Simulation summary

rhombohedral magnesium cyanamide [R$\bar{3}$m, no. 166]
functional: DFT (r2SCAN)
mean linear thermal expansion at 300 K: 11.2 ppm/K
mean linear thermal expansion from 300 to 1000 K: 12.9 ppm/K
fully quasi harmonic thermal expansion at 300 K: 11.7 ppm/K
mean Gruneisen parameter at 300 K: 1.28
thermal pressure at 300 K: 3.1 MPa/K
zero point swelling: 1.14 % of volume

HfTi2N [Cmmm]
functional: DFT (r2SCAN)
mean linear thermal expansion at 300 K: 5.9 ppm/K
mean linear thermal expansion from 300 to 1000 K: 6.7 ppm/K
fully quasi harmonic thermal expansion at 300 K: 6.1 ppm/K
mean Gruneisen parameter at 300 K: 1.18
thermal pressure at 300 K: 2.8 MPa/K
zero point swelling: 0.45 % of volume

In2S3 [I41/amd]
functional: DFT (r2SCAN)
mean linear thermal expansion at 300 K: 9.4 ppm/K
mean linear thermal expansion from 300 to 1000 K: 10.0 ppm/K
fully quasi harmonic thermal expansion at 300 K: 9.7 ppm/K
mean Gruneisen parameter at 300 K: 1.01
thermal pressure at 300 K: 1.6 MPa/K
zero point swelling: 0.46 % of volume
experiment: linear thermal expansion coefficient = 6.7 10⁻⁶/K (tetragonal beta, ordered-vacancy defect spinel, along c, 309 to 704 K, temperature-dependent synchrotron powder XRD)

tetragonal zirconium monosulfide [P4/nmm, no. 129]
functional: DFT (r2SCAN)
mean linear thermal expansion at 300 K: 12.2 ppm/K
mean linear thermal expansion from 300 to 1000 K: 13.0 ppm/K
fully quasi harmonic thermal expansion at 300 K: 13.7 ppm/K
electrons part of thermal expansion: 0.1 ppm/K
mean Gruneisen parameter at 300 K: 1.99
thermal pressure at 300 K: 4.3 MPa/K

Cu3AsSe4 [I-42m]
functional: DFT (r2SCAN)
mean linear thermal expansion at 300 K: 11.5 ppm/K
mean linear thermal expansion from 300 to 1000 K: 12.4 ppm/K
fully quasi harmonic thermal expansion at 300 K: 12.3 ppm/K
electrons part of thermal expansion: 0.4 ppm/K
mean Gruneisen parameter at 300 K: 1.23
thermal pressure at 300 K: 2.3 MPa/K

D8m pentatungsten trisilicide
functional: DFT (r2SCAN)
mean linear thermal expansion at 300 K: 6.6 ppm/K
mean linear thermal expansion from 300 to 1000 K: 7.2 ppm/K
fully quasi harmonic thermal expansion at 300 K: 6.9 ppm/K
electrons part of thermal expansion: 0.1 ppm/K
mean Gruneisen parameter at 300 K: 2.14
thermal pressure at 300 K: 5.6 MPa/K

anti-CdI2-type dititanium oxide [P$\bar{3}$m1, no. 164]
functional: DFT (r2SCAN)
mean linear thermal expansion at 300 K: 7.7 ppm/K
mean linear thermal expansion from 300 to 1000 K: 9.0 ppm/K
fully quasi harmonic thermal expansion at 300 K: 8.0 ppm/K
electrons part of thermal expansion: 0.1 ppm/K
mean Gruneisen parameter at 300 K: 1.57
thermal pressure at 300 K: 4.5 MPa/K

rhombohedral tricalcium silicate
functional: DFT (r2SCAN)
mean linear thermal expansion at 300 K: 8.9 ppm/K
mean linear thermal expansion from 300 to 1000 K: 10.3 ppm/K
fully quasi harmonic thermal expansion at 300 K: 9.3 ppm/K
mean Gruneisen parameter at 300 K: 1.23
thermal pressure at 300 K: 2.8 MPa/K
zero point swelling: 0.80 % of volume

cubic ordered Hg$_{0.125}$Cd$_{0.875}$Te [F$\bar{4}$3m, no. 216]
functional: r²SCAN+rVV10
mean linear thermal expansion at 300 K: 4.6 ppm/K
mean linear thermal expansion from 300 to 1000 K: 4.8 ppm/K
fully quasi harmonic thermal expansion at 300 K: 4.8 ppm/K
mean Gruneisen parameter at 300 K: 0.50
thermal pressure at 300 K: 0.58 MPa/K
zero point swelling: 0.26 % of volume

rutile-type iridium oxide
functional: DFT (r2SCAN)
mean linear thermal expansion at 300 K: 3.3 ppm/K
mean linear thermal expansion from 300 to 1000 K: 4.8 ppm/K
fully quasi harmonic thermal expansion at 300 K: 3.4 ppm/K
electrons part of thermal expansion: 0.1 ppm/K
mean Gruneisen parameter at 300 K: 1.04
thermal pressure at 300 K: 2.8 MPa/K
experiment: linear thermal expansion coefficient = 1.7 10⁻⁶/K (along c, 300 K)

orthorhombic ordered Ga$_{0.5}$Al$_{0.5}$N [Pmc2$_1$, no. 26]
functional: DFT (r2SCAN)
mean linear thermal expansion at 300 K: 3.4 ppm/K
mean linear thermal expansion from 300 to 1000 K: 5.1 ppm/K
fully quasi harmonic thermal expansion at 300 K: 3.5 ppm/K
mean Gruneisen parameter at 300 K: 0.83
thermal pressure at 300 K: 2.0 MPa/K
zero point swelling: 0.75 % of volume

MoRu7 [P-6m2]
functional: DFT (r2SCAN)
mean linear thermal expansion at 300 K: 6.2 ppm/K
mean linear thermal expansion from 300 to 1000 K: 6.7 ppm/K
fully quasi harmonic thermal expansion at 300 K: 6.5 ppm/K
electrons part of thermal expansion: 0.1 ppm/K
mean Gruneisen parameter at 300 K: 2.12
thermal pressure at 300 K: 6.0 MPa/K

hexagonal ordered W$_{0.25}$Mo$_{0.75}$Se$_2$ [P$\bar{6}$m2, no. 187]
functional: r²SCAN+rVV10
mean linear thermal expansion at 300 K: 7.9 ppm/K
mean linear thermal expansion from 300 to 1000 K: 8.3 ppm/K
fully quasi harmonic thermal expansion at 300 K: 8.4 ppm/K
mean Gruneisen parameter at 300 K: 0.49
thermal pressure at 300 K: 0.89 MPa/K
zero point swelling: 0.28 % of volume

baddeleyite-type tantalum oxynitride
functional: DFT (r2SCAN)
mean linear thermal expansion at 300 K: 4.3 ppm/K
mean linear thermal expansion from 300 to 1000 K: 5.5 ppm/K
fully quasi harmonic thermal expansion at 300 K: 4.4 ppm/K
mean Gruneisen parameter at 300 K: 1.35
thermal pressure at 300 K: 3.7 MPa/K
zero point swelling: 0.56 % of volume

tetragonal Ca$_2$Bi [I4/mmm, no. 139]
functional: r²SCAN+rVV10
mean linear thermal expansion at 300 K: 17.3 ppm/K
fully quasi harmonic thermal expansion at 300 K: 18.8 ppm/K
electrons part of thermal expansion: -0.1 ppm/K
mean Gruneisen parameter at 300 K: 1.45
thermal pressure at 300 K: 1.8 MPa/K
zero point swelling: 0.45 % of volume

WMo [Fd-3m]
functional: DFT (r2SCAN)
mean linear thermal expansion at 300 K: 4.6 ppm/K
mean linear thermal expansion from 300 to 1000 K: 4.8 ppm/K
fully quasi harmonic thermal expansion at 300 K: 4.7 ppm/K
mean Gruneisen parameter at 300 K: 1.64
thermal pressure at 300 K: 4.1 MPa/K
zero point swelling: 0.20 % of volume

Cd4Te3Se [P-43m]
functional: r²SCAN+rVV10
mean linear thermal expansion at 300 K: 4.4 ppm/K
mean linear thermal expansion from 300 to 1000 K: 4.7 ppm/K
fully quasi harmonic thermal expansion at 300 K: 4.6 ppm/K
mean Gruneisen parameter at 300 K: 0.49
thermal pressure at 300 K: 0.59 MPa/K
zero point swelling: 0.27 % of volume

Nb5N6 [P63/mcm]
functional: DFT (r2SCAN)
mean linear thermal expansion at 300 K: 6.1 ppm/K
mean linear thermal expansion from 300 to 1000 K: 7.4 ppm/K
fully quasi harmonic thermal expansion at 300 K: 6.3 ppm/K
mean Gruneisen parameter at 300 K: 1.87
thermal pressure at 300 K: 5.2 MPa/K
zero point swelling: 0.62 % of volume

GaAlP2 [R3m]
functional: DFT (r2SCAN)
mean linear thermal expansion at 300 K: 4.4 ppm/K
mean linear thermal expansion from 300 to 1000 K: 5.3 ppm/K
fully quasi harmonic thermal expansion at 300 K: 4.5 ppm/K
mean Gruneisen parameter at 300 K: 0.68
thermal pressure at 300 K: 1.2 MPa/K
zero point swelling: 0.48 % of volume

GaAl7N8 [Cm]
functional: DFT (r2SCAN)
mean linear thermal expansion at 300 K: 3.1 ppm/K
mean linear thermal expansion from 300 to 1000 K: 4.9 ppm/K
fully quasi harmonic thermal expansion at 300 K: 3.2 ppm/K
mean Gruneisen parameter at 300 K: 0.79
thermal pressure at 300 K: 1.9 MPa/K
zero point swelling: 0.79 % of volume

sanmartinite (zinc tungstate)
functional: DFT (r2SCAN)
mean linear thermal expansion at 300 K: 8.7 ppm/K
mean linear thermal expansion from 300 to 1000 K: 9.9 ppm/K
fully quasi harmonic thermal expansion at 300 K: 9.4 ppm/K
mean Gruneisen parameter at 300 K: 1.42
thermal pressure at 300 K: 4.0 MPa/K
zero point swelling: 0.64 % of volume
experiment: linear thermal expansion coefficient = 8 10⁻⁶/K (powder, along a, 300 K, synchrotron and neutron diffraction)

orthorhombic BaLu$_2$O$_4$ [Pnma, no. 62]
functional: DFT (r2SCAN)
mean linear thermal expansion at 300 K: 9.1 ppm/K
mean linear thermal expansion from 300 to 1000 K: 10.1 ppm/K
fully quasi harmonic thermal expansion at 300 K: 9.5 ppm/K
mean Gruneisen parameter at 300 K: 1.53
thermal pressure at 300 K: 3.6 MPa/K
zero point swelling: 0.57 % of volume

Co2MnGe [Fm-3m]
functional: DFT (r2SCAN)
mean linear thermal expansion at 300 K: 9.8 ppm/K
mean linear thermal expansion from 300 to 1000 K: 10.7 ppm/K
fully quasi harmonic thermal expansion at 300 K: 10.3 ppm/K
electrons part of thermal expansion: 0.1 ppm/K
mean Gruneisen parameter at 300 K: 1.83
thermal pressure at 300 K: 6.0 MPa/K

delafossite CuScO2 [R-3m]
functional: DFT (r2SCAN)
mean linear thermal expansion at 300 K: 3.8 ppm/K
mean linear thermal expansion from 300 to 1000 K: 5.3 ppm/K
fully quasi harmonic thermal expansion at 300 K: 3.9 ppm/K
mean Gruneisen parameter at 300 K: 0.63
thermal pressure at 300 K: 1.6 MPa/K
zero point swelling: 0.67 % of volume

orthorhombic BaSrTa$_2$O$_7$ [Immm, no. 71]
functional: DFT (r2SCAN)
mean linear thermal expansion at 300 K: 9.1 ppm/K
mean linear thermal expansion from 300 to 1000 K: 10.1 ppm/K
fully quasi harmonic thermal expansion at 300 K: 9.7 ppm/K
mean Gruneisen parameter at 300 K: 1.42
thermal pressure at 300 K: 3.2 MPa/K
zero point swelling: 0.59 % of volume

X2 phase yttrium orthosilicate
functional: DFT (r2SCAN)
mean linear thermal expansion at 300 K: 5.5 ppm/K
mean linear thermal expansion from 300 to 1000 K: 6.7 ppm/K
fully quasi harmonic thermal expansion at 300 K: 5.5 ppm/K
mean Gruneisen parameter at 300 K: 0.73
thermal pressure at 300 K: 1.6 MPa/K
zero point swelling: 0.66 % of volume
experiment: linear thermal expansion coefficient = 8 10⁻⁶/K (approximate value)

rutile GeO2 [P42/mnm]
functional: DFT (r2SCAN)
mean linear thermal expansion at 300 K: 5.3 ppm/K
mean linear thermal expansion from 300 to 1000 K: 7.0 ppm/K
fully quasi harmonic thermal expansion at 300 K: 5.5 ppm/K
mean Gruneisen parameter at 300 K: 1.25
thermal pressure at 300 K: 3.8 MPa/K
zero point swelling: 0.79 % of volume
experiment: linear thermal expansion coefficient = 4.51 10⁻⁶/K (tetragonal, 300 K, directional average), Grüneisen parameter = 1.166 (rutile, 293 K, thermal, from Hill average bulk modulus, ultrasonic pulse)

Nb3S4 [P63/m]
functional: DFT (r2SCAN)
mean linear thermal expansion at 300 K: 8.2 ppm/K
mean linear thermal expansion from 300 to 1000 K: 9.1 ppm/K
fully quasi harmonic thermal expansion at 300 K: 8.5 ppm/K
electrons part of thermal expansion: 0.2 ppm/K
mean Gruneisen parameter at 300 K: 1.15
thermal pressure at 300 K: 2.2 MPa/K

tetragonal ordered In$_{0.5}$Al$_{0.5}$P [P$\bar{4}$m2, no. 115]
functional: DFT (r2SCAN)
mean linear thermal expansion at 300 K: 4.3 ppm/K
mean linear thermal expansion from 300 to 1000 K: 5.1 ppm/K
fully quasi harmonic thermal expansion at 300 K: 4.3 ppm/K
mean Gruneisen parameter at 300 K: 0.64
thermal pressure at 300 K: 0.99 MPa/K
zero point swelling: 0.45 % of volume

hexagonal GST [P$\bar{3}$m1, no. 164]
functional: r²SCAN+rVV10
mean linear thermal expansion at 300 K: 17.2 ppm/K
fully quasi harmonic thermal expansion at 300 K: 21.0 ppm/K
electrons part of thermal expansion: -0.1 ppm/K
mean Gruneisen parameter at 300 K: 1.12
thermal pressure at 300 K: 1.5 MPa/K
zero point swelling: 0.29 % of volume
experiment: Ge2Sb2Te5 (phase not stated): linear thermal expansion coefficient = 23.5 10⁻⁶/K (300 to 900 K)

trigonal ordered Mg$_{0.5}$Hg$_{0.5}$S [P3m1, no. 156]
functional: DFT (r2SCAN)
mean linear thermal expansion at 300 K: 4.4 ppm/K
mean linear thermal expansion from 300 to 1000 K: 5.3 ppm/K
fully quasi harmonic thermal expansion at 300 K: 4.6 ppm/K
mean Gruneisen parameter at 300 K: 0.50
thermal pressure at 300 K: 0.77 MPa/K
zero point swelling: 0.51 % of volume

o-hafnium oxide [Pca2$_1$, no. 29]
functional: DFT (r2SCAN)
mean linear thermal expansion at 300 K: 6.9 ppm/K
mean linear thermal expansion from 300 to 1000 K: 8.1 ppm/K
fully quasi harmonic thermal expansion at 300 K: 7.2 ppm/K
mean Gruneisen parameter at 300 K: 1.59
thermal pressure at 300 K: 4.5 MPa/K
zero point swelling: 0.62 % of volume
experiment: HfO2 (monoclinic, P21/c): linear thermal expansion coefficient = 5.6 10⁻⁶/K